According to r2SCAN+U, Mn2IrO4(O2) in Pm has a maximum local magnetic moment of 3.34 Bohr magnetons, a saturation magnetization of 0.54 T, an unsigned degree of spin polarisation at E_F of 77 % and a FM stabilisation energy against the most favourable competing order of -37 meV per magnetic atom.
According to r²SCAN, Nb2Cr4C3 in P21/m has a maximum local magnetic moment of 2.79 Bohr magnetons, a saturation magnetization of 0.00 T and an unsigned degree of spin polarisation at E_F of 0.00 %.
At the r2SCAN+rVV10 level, MnRuSb2 in P-3m1 shows a maximum local magnetic moment of 3.78 Bohr magnetons, a saturation magnetization of 0.00 T, an unsigned degree of spin polarisation at E_F of 0.00 % and a FM stabilisation energy against the most favourable competing order of -4.2 meV per magnetic atom.
At the r²SCAN level, ScMg2Si2 in P6_3/mmc shows a maximum local magnetic moment of 0.08 Bohr magnetons, a saturation magnetization of 0.00 T and an unsigned degree of spin polarisation at E_F of 0.00 %.
At the r2SCAN+U level, Y3TiO6 in R-3 (remark: the magnetic order is undecided) shows a maximum local magnetic moment of 0.72 Bohr magnetons, a saturation magnetization of 0.08 T and a FM stabilisation energy against the most favourable competing order of 0.0 meV per magnetic atom.
At the r2SCAN+U level, NiMn2O6 in Pnnm shows a maximum local magnetic moment of 2.50 Bohr magnetons, a saturation magnetization of 0.00 T and a FM stabilisation energy against the most favourable competing order of -1.6 meV per magnetic atom.
At the r²SCAN level, MnFeGa2 in Pmmm shows a maximum local magnetic moment of 3.36 Bohr magnetons, a saturation magnetization of 0.00 T, an unsigned degree of spin polarisation at E_F of 0.00 % and a FM stabilisation energy against the most favourable competing order of -73 meV per magnetic atom.
According to r²SCAN, Cu2Au4O3 in Amm2 (remark: the magnetic order is undecided) has a maximum local magnetic moment of 0.89 Bohr magnetons, a saturation magnetization of 0.05 T and an unsigned degree of spin polarisation at E_F of 10 %.
According to r2SCAN+rVV10, CuAuTa2Se5 in Pm has a maximum local magnetic moment of 0.15 Bohr magnetons, a saturation magnetization of 0.00 T, an unsigned degree of spin polarisation at E_F of 0.00 % and a FM stabilisation energy against the most favourable competing order of -5 meV per magnetic atom.
At the r²SCAN level, SrNb in P4/nmm shows a maximum local magnetic moment of 0.30 Bohr magnetons, a saturation magnetization of 0.00 T and an unsigned degree of spin polarisation at E_F of 10 %.
According to r²SCAN, Sc2IrO5 in P1 has a maximum local magnetic moment of 0.42 Bohr magnetons, a saturation magnetization of 0.02 T, an unsigned degree of spin polarisation at E_F of 2 % and a FM stabilisation energy against the most favourable competing order of -7 meV per magnetic atom.
At the r²SCAN level, BaMoO3 in P6_3/mmc shows a maximum local magnetic moment of 0.69 Bohr magnetons, a saturation magnetization of 0.00 T and an unsigned degree of spin polarisation at E_F of 0.00 %.
At the r2SCAN+U level, LiFeAsO4 in I-4 (remark: the magnetic order is undecided) shows a maximum local magnetic moment of 3.37 Bohr magnetons, a saturation magnetization of 0.50 T and a FM stabilisation energy against the most favourable competing order of -0.1 meV per magnetic atom.
According to r2SCAN+rVV10, 1T-CrTe2 in P-3m1 (remark: the magnetic order is undecided) has a maximum local magnetic moment of 2.96 Bohr magnetons, a saturation magnetization of 0.38 T, an unsigned degree of spin polarisation at E_F of 29 % and a FM stabilisation energy against the most favourable competing order of 2.4 meV per magnetic atom. In experiments on it, the saturation moment per atom is 0.7 μB (magnetisation).
At the r²SCAN level, Ni7B in Cmcm shows a maximum local magnetic moment of 0.71 Bohr magnetons, a saturation magnetization of 0.51 T, an unsigned degree of spin polarisation at E_F of 64 % and a FM stabilisation energy against the most favourable competing order of 25 meV per magnetic atom.
At the r²SCAN level, W2Mo2Mn in C2/m shows a maximum local magnetic moment of 3.42 Bohr magnetons, a saturation magnetization of 0.00 T, an unsigned degree of spin polarisation at E_F of 0.00 % and a FM stabilisation energy against the most favourable competing order of -51 meV per magnetic atom.
At the r²SCAN level, Co3B2 in P2_1/c (remark: the magnetic order is undecided) shows a maximum local magnetic moment of 2.08 Bohr magnetons, a saturation magnetization of 0.55 T, an unsigned degree of spin polarisation at E_F of 44 % and a FM stabilisation energy against the most favourable competing order of 0.0 meV per magnetic atom.
According to r²SCAN, Cr6PdGa4 in P4/mmm (remark: the magnetic order is undecided) has a maximum local magnetic moment of 2.68 Bohr magnetons, a saturation magnetization of 0.03 T and an unsigned degree of spin polarisation at E_F of 4 %.
According to r2SCAN+U, CuMgV2O6 in P-1 has a maximum local magnetic moment of 0.77 Bohr magnetons, a saturation magnetization of 0.12 T and a FM stabilisation energy against the most favourable competing order of 1 meV per magnetic atom.
At the r2SCAN+U level, MgFeHfVO6 in R3 shows a maximum local magnetic moment of 3.89 Bohr magnetons, a saturation magnetization of 0.32 T and a FM stabilisation energy against the most favourable competing order of -100 meV per magnetic atom.
At the r2SCAN+U level, Cu3OCl2 in C2/c (remark: the magnetic order is undecided) shows a maximum local magnetic moment of 0.55 Bohr magnetons, a saturation magnetization of 0.00 T, an unsigned degree of spin polarisation at E_F of 0.00 % and a FM stabilisation energy against the most favourable competing order of -2.6 meV per magnetic atom.
According to r²SCAN, Nb4Fe2Ge in Cmmm has a maximum local magnetic moment of 2.35 Bohr magnetons, a saturation magnetization of 0.00 T, an unsigned degree of spin polarisation at E_F of 0.00 % and a FM stabilisation energy against the most favourable competing order of -12 meV per magnetic atom.
At the r2SCAN+U level, Cu2NiCl6 in C2/m shows a maximum local magnetic moment of 1.67 Bohr magnetons, a saturation magnetization of 0.00 T and a FM stabilisation energy against the most favourable competing order of -1 meV per magnetic atom.
According to r²SCAN, MoRu2Cu in Cmcm (remark: the magnetic order is undecided) has a maximum local magnetic moment of 0.31 Bohr magnetons, a saturation magnetization of 0.12 T, an unsigned degree of spin polarisation at E_F of 2 % and a FM stabilisation energy against the most favourable competing order of 2.9 meV per magnetic atom.
According to r²SCAN, ZrTi3Mn6Co2 in P3m1 has a maximum local magnetic moment of 3.13 Bohr magnetons, a saturation magnetization of 1.03 T and an unsigned degree of spin polarisation at E_F of 2 %.
At the r2SCAN+rVV10 level, TcClF3 in P2_1/c shows a maximum local magnetic moment of 1.48 Bohr magnetons, a saturation magnetization of 0.00 T and a FM stabilisation energy against the most favourable competing order of -31.1 meV per magnetic atom.
According to r2SCAN+rVV10, CaLa2IrO6 in P21/m (remark: the magnetic order is undecided) has a maximum local magnetic moment of 0.45 Bohr magnetons, a saturation magnetization of 0.00 T, an unsigned degree of spin polarisation at E_F of 0.00 % and a FM stabilisation energy against the most favourable competing order of -2 meV per magnetic atom.
At the r2SCAN+rVV10 level, Zr2Fe3Co in R-3m shows a maximum local magnetic moment of 2.56 Bohr magnetons, a saturation magnetization of 0.92 T, an unsigned degree of spin polarisation at E_F of 8 % and a FM stabilisation energy against the most favourable competing order of 90 meV per magnetic atom.
According to r²SCAN, Pd2O3 in Cmmm (remark: the magnetic order is undecided) has a maximum local magnetic moment of 0.20 Bohr magnetons, a saturation magnetization of 0.03 T, an unsigned degree of spin polarisation at E_F of 31 % and a FM stabilisation energy against the most favourable competing order of 0.9 meV per magnetic atom.
At the r2SCAN+U level, Cd7Fe23O40 in P1 shows a maximum local magnetic moment of 4.00 Bohr magnetons, a saturation magnetization of 0.00 T and a FM stabilisation energy against the most favourable competing order of -74 meV per magnetic atom.
According to PBEsol, D88 Mn5Ge3 has a maximum local magnetic moment of 2.84 Bohr magnetons, a saturation magnetization of 1.40 T, an unsigned degree of spin polarisation at E_F of 29 % and a FM stabilisation energy against the most favourable competing order of 29 meV per magnetic atom. Measurements on it find an ordered moment of 2.6 μB (hexagonal D8_8 Mn5Si3-type, for Mn, magnetometry) and a saturation magnetisation of 1.24 T.
According to r²SCAN, C11b FeAl2 has a maximum local magnetic moment of 0.91 Bohr magnetons, a saturation magnetization of 0.00 T, an unsigned degree of spin polarisation at E_F of 0.00 % and a FM stabilisation energy against the most favourable competing order of -17.5 meV per magnetic atom.